Calculations on Cd₃STe₂ (Imm2) with vdW-DF2 yield a shear modulus (Hill average) of 11.86 GPa, a Young's modulus (Hill average) of 31.83 GPa, a Poisson's ratio (Hill average) of 0.342, a longitudinal speed of sound in a polycrystal of 3.176 km/s, a transverse speed of sound in a polycrystal of 1.555 km/s and an elastic Debye temperature of 158.6 K.
With DFT (r2SCAN), we obtain for Ir₃Ru₃W₂ (P3̄m1) a bulk modulus of 361 GPa.
Calculations on C₄Cu₂KRb (P4/mmm) with DFT (LDA) (remark: doubtful: it includes the strain energy of another functional's geometry) yield an energy of formation of 0.43 eV/atom.
Calculations on Be₂Cd₃Se₅ (Imm2) with hybrid DFT (HSE06) yield a calculated band gap of 2.13 eV.
Calculations on B₂Cr (R3̄m) with DFT (PBEsol) yield a volume of 7.7 Å³/atom. Experimentally, B2Cr (P6/mmm) has a volume of 7.82 Å³/atom (diffraction).
With MACE-MPA-0 (machine-learned potential), we obtain for Zr2HfPdSi4 (Pm) (+3.6% uniaxial strain along [100]) a volume of 17.2 Å³/atom.
With hybrid DFT (HSE06), we obtain for CoCuLa₂Mg (P4/mmm) (on the lattice of MgLa2CoAg) a density of states within about 0.2 eV of the Fermi level of 0.429 states/eV per atom and a largest spin moment on one atom of 0.000 μB.
Calculations on F₆Fr₂Hf (P3̄m1) with DFT (r2SCAN) yield a calculated smallest direct gap of 7.873 eV.
With DFT (r2SCAN), we obtain for CoCu₃Ti₄ (I4mm) a lattice constant a of 4.311 Å, a lattice constant c of 11.92 Å, a density of 6.615 g/cm³, a mean distance to the nearest neighbour of 2.523 Å, a shortest distance from Co to its first shell of neighbours of 2.498 Å and a longest distance from Co to its first shell of neighbours of 3.054 Å.
Calculations on ScRhGe (P-62m) (+0.8% uniaxial strain along [11-20]) with DFT (r2SCAN) yield a density of states within about 0.2 eV of the Fermi level of 0.370 states/eV per atom, an energy relative to the unstrained cell of 0.674 meV/atom and a uniaxial stress, positive in tension of 1.528 GPa.
Calculations on CrRh₃ (Pm3̄m) (+2% biaxial strain in the (001) plane) with DFT (PBEsol) yield a density of 11.20 g/cm³, a mean distance to the nearest neighbour of 2.649 Å, a shortest distance from Rh to its first shell of neighbours of 2.649 Å, a longest distance from Rh to its first shell of neighbours of 2.697 Å and a strain normal to the (001) plane of -1.654 %.
With hybrid DFT (HSE06), we obtain for Mg2Ge3 (C2/m) a calculated band gap of 0.00 eV.
Calculations on CdF₃Na (Pm3̄m) with G0W0+BSE yield a median energy of the optical transitions of 11.28 eV.
Calculations on CuPTe₃ (P4₂/mnm) (-0.75% biaxial strain in the (001) plane) with hybrid DFT (HSE06) yield a density of states within about 0.4 eV of the Fermi level of 0.327 states/eV per atom.
With PET-OMat-S (machine-learned potential), we obtain for Mg₂O₇Zn₅ (Imm2) a volume of 12.3 Å³/atom.
With HSE06+D3, we obtain for SSe₃ (P1) a calculated band gap of 2.32 eV.